Mn3Ta2O8 (I41/a): calculated and measured properties

Volume: calculated: DFT (LDA) 11.25 Å³/atom; DFT-r2SCAN 11.89 Å³/atom; DFT-HSE06 11.99 Å³/atom; vdW-DF3-opt2 11.86 Å³/atom; PBE0 11.99 Å³/atom; vdW-DF-cx 11.79 Å³/atom; AM05 11.77 Å³/atom; MS2 11.83 Å³/atom; r2SCANh 11.86 Å³/atom; DFT-PBE 12.18 Å³/atom; r2SCAN+D4 11.8 Å³/atom; DFT-PBEsol 11.68 Å³/atom; r2SCAN+rVV10 11.75 Å³/atom; r2SCAN0 11.81 Å³/atom | experiment: 11.81 Å³/atom (100 K, diffraction)
Lattice constant a: calculated: DFT-r2SCAN 11.23 Å; PBE0 11.27 Å; PBE+U 11.43 Å; AM05 11.2 Å; DFT-PBE 11.34 Å; DFT-PBEsol 11.16 Å; BEEF-vdW 11.46 Å; optB86b-vdW 11.23 Å; revTPSS 11.23 Å; r2SCANh 11.23 Å; DFT-HSE06 11.27 Å; DFT (LDA) 11.01 Å; RPBE 11.6 Å; rev-vdW-DF2 11.24 Å | experiment: 11.213 Å (100 K, diffraction); 11.273 Å (tetragonal anion-deficient fluorite-related, 300 K, powder neutron diffraction)
Lattice constant c: calculated: B3LYP 9.901 Å; DFT (LDA) 9.641 Å; optB86b-vdW 9.799 Å; PBE0 9.816 Å; PBE+U 9.953 Å; DFT-r2SCAN 9.797 Å; rVV10 9.887 Å; revTPSS 9.792 Å; optB88-vdW 9.828 Å; DFT-PBE 9.86 Å; r2SCAN0 9.77 Å; MS2 9.775 Å; DFT-PBEsol 9.743 Å; DFT-HSE06 9.817 Å | experiment: 9.772 Å (100 K, diffraction)